With DFT-HSE06, we obtain for actinium sesquisulfide (Ac<sub>2</sub>S<sub>3</sub>) (space group Pnma) a computed least direct gap of 2.14 eV and a computed band gap with spin-orbit coupling of 2.07 eV.
In the lab, LiInO2 (I41/amd) shows an optical gap of 4.0 eV (from a Tauc plot, at an unstated temperature, by diffuse reflectance, on a powder). Calculations on alpha-LiFeO2-type lithium indate with DFT-HSE06 yield a computed least direct gap of 4.17 eV and a computed band gap with spin-orbit coupling of 3.45 eV.
Calculations on ScGaO<sub>3</sub> (space group R3c) with DFT-HSE06 yield a computed least direct gap of 5.75 eV and a computed band gap with spin-orbit coupling of 5.72 eV.
Experiment gives AgFeO2 (R-3m) an optical gap of 1.82 eV (3-layer polytype, powder, diffuse reflectance) and a density of 6.39 g/cm³ (delafossite, single crystal, Berman balance in toluene). Calculations on delafossite AgFeO2 (space group R-3m) with r2SCANh yield a computed least direct gap of 2.07 eV, a density of 6.58 g/cm³ and an energy above competing phases of -16 meV/atom.
Calculations on Sn<sub>5</sub>O<sub>2</sub>(PO<sub>4</sub>)<sub>2</sub> (space group P-1) with DFT-HSE06 yield a computed least direct gap of 3.54 eV and a computed band gap with spin-orbit coupling of 3.53 eV.
Calculations on Zn<sub>2</sub>AlAsS<sub>2</sub> (space group P3m1) with DFT-HSE06 yield a computed least direct gap of 2.24 eV and a computed band gap with spin-orbit coupling of 2.14 eV.
Calculations on Zn<sub>4</sub>SeS<sub>3</sub> (space group R3m) with DFT-HSE06 yield a computed least direct gap of 2.64 eV, a density of 4.37 g/cm³ and an energy above competing phases of 10 meV/atom.
Calculations on SrLaMnSbO<sub>6</sub> (space group Pc) with r2SCAN+U yield a computed least direct gap of 2.57 eV and a computed band gap with spin-orbit coupling of 2.54 eV.
Calculations on Ba<sub>2</sub>CaO<sub>3</sub> (space group P-3m1) with DFT-HSE06 yield a computed least direct gap of 3.79 eV and a computed band gap with spin-orbit coupling of 3.63 eV.
Calculations on Ba<sub>3</sub>SrRu<sub>2</sub>O<sub>9</sub> (space group C2/c) with DFT-HSE06 yield a computed least direct gap of 2.79 eV.
Measurements on Lu2Si2O7 (C2/m) find an optical gap of 7.15 eV (10 K, exciton peak in synchrotron VUV luminescence excitation). With DFT-HSE06, we obtain for lutetium disilicate (Lu<sub>2</sub>Si<sub>2</sub>O<sub>7</sub>) (space group P4<sub>3</sub>2<sub>1</sub>2) a computed least direct gap of 7.14 eV.
Calculations on SrYScTe<sub>4</sub> (space group Pnma) with DFT-HSE06 yield a computed least direct gap of 1.27 eV, a computed band gap with spin-orbit coupling of 1.06 eV, a density of 5.32 g/cm³ and an energy above competing phases of 3 meV/atom.